r2SCAN+rVV10 predicts that La3CI5 [#2] has a mean atomic volume of 38 A^3/atom. In experiments on AgGaTe2 (I-42d), the volume is 29.51 Å³/atom (diffraction). r2SCAN+rVV10 predicts that AgGaTe2 [Ibam] has a mean atomic volume of 28 A^3/atom. r2SCAN gives RuCaO4 [#2] a mean atomic volume of 14 A^3/atom. r2SCAN+rVV10 predicts that CrSmS3 [#62] has a mean atomic volume of 19 A^3/atom. r2SCAN gives Mg2SrO3 [#71] (no spin) a mean atomic volume of 12 A^3/atom. Experiment gives Mg0.5Cd0.5Ag (Fm-3m) a volume of 18.29 Å³/atom (diffraction). r2SCAN gives ordered Mg0.5Cd0.5Ag [#225] a mean atomic volume of 18 A^3/atom. r2SCAN gives Sm3Mg4Ge4 [Immm] (no spin) a mean atomic volume of 22 A^3/atom. r2SCAN gives Gd2EuTe4 [#10] a mean atomic volume of 37 A^3/atom. r2SCAN predicts that Be3ZnTe4 [#215] has a mean atomic volume of 24 A^3/atom. r2SCAN+rVV10 predicts that TaBi3O7 [#2] has a mean atomic volume of 15 A^3/atom. r2SCAN+rVV10 gives Cd2GeS4 [#82] a mean atomic volume of 23 A^3/atom. PBEsol predicts that Y6As5 [#12] has a mean atomic volume of 25 A^3/atom. HSE06 predicts that Sn3Na2O7 [#62] has a mean atomic volume of 13 A^3/atom. r2SCAN+U predicts that Cr3RbO8 [#12] has a mean atomic volume of 16 A^3/atom. r2SCAN predicts that Fe7Si [#225] has a mean atomic volume of 12 A^3/atom. r2SCAN gives Ni9Mn7 [#139] a mean atomic volume of 12 A^3/atom.